* Li2K4AsP (Amm2): HSE06@PBE theoretical minimum direct energy gap 1.629 eV
* FeSi-type RuSi: DFT-LDA theoretical bandgap 0.21 eV [experimental value: band gap = 0.26 eV (electrical transport)]
* ZrWN2 (P-6m2), at 7.5 GPa: DFT (PBEsol) unit cell dimension a 2.932 Å, c 5.675 Å, mass density 11.91 g/cm³, average nearest-neighbor distance 2.164 Å, average W-site bond length (6 nearest neighbors) 2.117 Å
* Ga3P2As (Imm2): DFT (PBEsol) (remark: doubtful) low-frequency dielectric constant 13.6
* Zr3Hf3CN5 (Cm), +2% axial strain in the [100] direction: DFT (PBE) longest N bond length in the first coordination shell 2.374 Å, mean transverse normal strain -0.481 %
* VS2 (P-3m1): DFT-LDA N(E) within ~0.2 eV of E_F 0.692 states/eV per atom, average Fermi velocity 3.398 10⁵ m/s
* Co4CaSrAs4 (C2/m): DFT (PBEsol) total magnetic moment per atom 0.25 μB per atom
* SrN2 (I4/mmm), on the lattice of CaN2: PET-OMAD-S (machine-learned potential) (remark: without LO-TO splitting) highest-frequency Γ mode without LO–TO splitting 1677 cm^-1
* In6GeS (P-6m2), under an applied pressure of 0.5 GPa: DFT (PBE) V/N 31.3 Å^3/atom
* Mn9LaP4 (I4/mcm): DFT (PBE) V/N 12.3 Å^3/atom
* NiIr2HfSi4 (Pm): PW91 theoretical bandgap 0.00 eV
* Li2Fe3TeO8 (P63mc): DFT (PBE) unit cell dimension a 5.956 Å, c 9.885 Å, mass density 4.779 g/cm³, average nearest-neighbor distance 1.965 Å, minimum first-shell distance around O 1.842 Å, longest O bond length in the first coordination shell 2.124 Å
* Pt2Co3Si10 (I4/mmm): LDA (VWN) theoretical bandgap 0.00 eV
* Al4ZnMgO8 (F-43m): vdW-DF2 theoretical bandgap 4.62 eV
* 14H-SiC (P3m1), -0.8% biaxial strain in the (0001) plane: DFT (PBEsol) m_e* 0.47 m0 [experimental value: unstrained SiC (α, wurtzite, P63mc): electron mass = 0.6 m_e]
* TiO2 (Fd-3m): DFT-LDA (remark: doubtful) hole effective mass m_h* harmonically averaged over directions 1.252 m0 [experimental value: TiO2 (anatase, I41/amd): hole mass = 0.8 m_e]